Calculations on ordered RbSr0.5Ca0.5F3 [Fm-3m] with PBE yield a density of 3.42 g/cm³, an energy above competing phases of 23 meV/atom and a cohesive energy of 4.61 eV/atom.
With r2SCAN, we obtain for LuRhIn5 [P4/mmm] a magnetic moment of 0.00 μB/atom.
With r2SCAN+rVV10, we obtain for K6Mg5(CO3)8 [R-3m] a density of 2.77 g/cm³, an energy above competing phases of 41 meV/atom and a cohesive energy of 5.47 eV/atom.
With PBEsol, we obtain for pavonite (AgBi3S5) a magnetic moment of 0.00 μB/atom.
With r2SCAN+rVV10, we obtain for NiCrS2 [R3m] a magnetic moment of 0.53 μB/atom.
With PBE, we obtain for Na5LiO3 [Cm] a calculated least direct gap of 2.03 eV.
With PBE, we obtain for potassium triiodide (KI3) [R-3m] a formation energy of -0.76 eV/atom. As measured, KI3 (phase not stated) has a formation enthalpy of -320.5 kJ/mol (298 K).
With PBE, we obtain for Ta2Ni [P6222] a volume of 15.8 Å³/atom. In experiments on Ta2Ni (I4/mcm), the volume is 15.69 Å³/atom (diffraction).
Calculations on scheelite-type lead(II) molybdate with r2SCAN+U yield a calculated band gap of 3.03 eV.
With HSE06, we obtain for CsBiO2 [C2/c] a calculated least direct gap of 3.40 eV.
With r2SCAN+rVV10, we obtain for NaIn2Cl3 [I4/mmm] a magnetic moment of 0.00 μB/atom.
With HSE06, we obtain for NaRhSe2 [P-3m1] a calculated least direct gap of 1.80 eV.
Calculations on BaMn2SnSb [P4/nmm] with r2SCAN yield a formation energy of -0.55 eV/atom.
With PBE, we obtain for Eu2VO3Br [P4/nmm] a largest atomic moment of 6.63 μB, a magnetisation of 0.00 T and a size of the spin polarisation at Fermi level of 0.0 %.
With r2SCAN+U+rVV10, we obtain for MoS2Cl3 [P-1] a formation energy of -0.65 eV/atom.
With PBE, we obtain for Sm4O4Se3 [Amm2] a shear modulus of 33 GPa and a Young's modulus of 88 GPa.
With r2SCAN+rVV10, we obtain for Na2NiO2 [I4/mmm] a calculated band gap of 1.23 eV.
With r2SCAN, we obtain for HgCd4O5 [I4/m] a magnetic moment of 0.00 μB/atom.
With r2SCAN, we obtain for Eu3(AsO4)2 [R-3m] a density of 6.77 g/cm³, a cohesive energy of 5.14 eV/atom and a states at Fermi level of 0.06 per eV per atom.
Calculations on LiMoO2 [R-3m] with r2SCAN+U yield a magnetic moment of 0.00 μB/atom.
With r2SCAN+rVV10, from the Fermi surface, we obtain for Ta5WTe2 [P4mm] a mean plasma frequency of 2.62 eV.
With r2SCAN+rVV10, we obtain for AgScSe2 [R3m] a volume of 23.4 Å³/atom.
With scattering in proportion to the density of states in r2SCAN with spin-orbit coupling, we obtain for Ca2Pb [Fm-3m] (temperature: 300, doping: 20) a Seebeck coefficient with 10²⁰ electrons per cm³ at 300 K, with scattering in proportion to the density of states of -70 μV/K and a Seebeck coefficient with 10²⁰ holes per cm³ at 300 K, with scattering in proportion to the density of states of 157 μV/K.
Calculations on ordered Sr0.5Ca0.5CrO2 [P4/mmm] with r2SCAN+rVV10 yield a density of 4.88 g/cm³, an energy above competing phases of 51 meV/atom and a cohesive energy of 5.49 eV/atom.